CaSeO₄ (Pbcn) was studied in HSE06, where its calculated Eg (direct) equals 4.25 eV. Within r²SCAN, with a whole hole, CaPb₂O₂Cl₂ (C2/m) (element: Cl, hole: whole) is found to have a first-inflection energy of the chlorine K absorption edge with a full 1s core hole of 2823.3 eV, a Cl K-edge first-peak energy with a full core hole of 2826.7 eV, a Cl K-edge XANES first-peak cross section (full core hole) of 0.100 Mb and an energy of the strongest Cl K-edge peak (full core hole) of 2826.7 eV. Within r2SCAN, Ta4CoC2 (Cmcm) is found to have an atomic volume of 13 Å³ per atom. Within HSE06, K₂BaSnTe₄ (P2₁2₁2) (NM calculation) is found to have a calculated electronic band gap of 1.7 eV. Within PBEsol, LaB2C2 (P4/mbm) is found to have a shear modulus of elasticity of 122 GPa and a Young modulus of 296 GPa. Within r²SCAN+rVV10, the (102) surface of orthorhombic Ca2Si (Pnma) is found to have a surface formation energy of 0.9 J/m². Within HSE06, InGeSe₃ (P-31m) is found to have a calculated Eg (direct) of 1.93 eV, a calculated energy gap including spin-orbit interaction of 1.76 eV, a crystallographic density Dx of 4.93 g/cm^3 and a formation energy with respect to competing phases of -11 meV per atom. Within r2SCAN, SnSi₃ (P-4m2) is found to have a net spin moment of 0.0 μB/atom. The (010) surface of CsNdHgTe3 (Cmcm) was studied in r²SCAN+rVV10 (remark: 4f levels left out), where its VBM depth below vacuum equals 3.1 eV. Within r2SCAN, SrCaMg (P4/nmm) is found to have an electrical resistivity of a square nanowire 8 nm wide at room temperature (r2SCAN, with any SOC correction) of 28.4 micro-ohm cm, an electron Drude lifetime τD at room temperature from r2SCAN, with spin–orbit correction if any of 15.4 fs, a Ziman resistivity ρe-ph at T = 77 K (r²SCAN plus SOC correction, if any) of 3.31 micro-ohm cm, an ωp (r2SCAN + SOC correction, if any) of 4.23 eV, a phonon-limited TCR at room temperature (r2SCAN, including any SOC correction) of 0.351 % per K and a ratio of worst-direction to best-direction resistivity in r2SCAN, after any SOC correction of 1.00. The (110) surface of Li4FeSbTe2O12 (P1) was studied in r2SCAN (remark: may be polar), where its surface formation energy equals 1.2 J/m². Within r2SCAN, the (110) surface of ScMn₄Ga₄Al₄ (I4/mmm) is found to have a vacuum work function of 4.1 eV. Sr₂Ga₂S₅ (Pbca) was studied in r2SCAN, where its shear modulus of elasticity equals 25 GPa and its Young modulus equals 63 GPa. In experiments on Sc2O3 (Ia-3), the static permittivity is 14.5. cubic Sc₂O₃ (Ia-3) was studied in r2SCAN, where its ε(0) equals 16. Mg₂CdZn₂S₅ (I-4m2) was studied in r²SCAN+rVV10, where its crystallographic density Dx equals 3.47 g/cm^3, its formation energy with respect to competing phases equals 38 meV per atom and its cohesive energy Ec equals 3.56 eV/atom. Experiment gives Sr2YTaO6 (P21/c) a band gap of 4.7 eV (powder, diffuse reflectance). Within HSE06, Sr2YTaO6 (I4/m) is found to have a calculated electronic band gap of 5.5 eV.